Calculated properties

orthorhombic NaCuHfSe3 [Cmcm, orthorhombic] was studied in DD-r2SCANH with spin-orbit coupling, where its computed band gap equals 1.1 eV. When NaCuHfSe3 (P21/m) is measured, the band gap is 1.3 eV (powder, diffuse reflectance).
monoclinic Ba2As2O7 [C2, monoclinic] was studied in HSE06, where its computed band gap equals 5.5 eV.
Within r2SCAN, hexagonal Y2ReOs3 [P6_3/mmc, hexagonal] is found to have a computed band gap of 0.0 eV.
rhombohedral CsAsF6 [R-3, rhombohedral] was studied in HSE06, where its computed band gap equals 8.4 eV.
2H-PbI2 [P-3m1, trigonal] was studied in DD-RSH-CAM with spin-orbit coupling, where its computed band gap equals 2.6 eV. In experiments on it, the band gap is 2.53 eV (2H).
monoclinic AlICl6 [P2_1, monoclinic] was studied in HSE06, where its computed band gap equals 3.4 eV.
orthorhombic Cs2S2 [Immm, orthorhombic] was studied in HSE06, where its computed band gap equals 2.7 eV.
Within HSE06, trigonal CsY(TeO3)2 [P-3, trigonal] is found to have a computed band gap of 4.7 eV.
Within DD-r2SCANH with spin-orbit coupling, monoclinic Rb2LiPS4 [C2/c, monoclinic] is found to have a computed band gap of 5.4 eV.
Within HSE06, rhombohedral Ir2S3 [R-3c, rhombohedral] is found to have a computed band gap of 2.0 eV.
RbSeO2F [Pc] was studied in r2SCAN, where its computed band gap equals 2.9 eV.
triclinic Hg3Sb2O2F8 [P-1, triclinic] was studied in r2SCAN+rVV10, where its computed band gap equals 1.4 eV.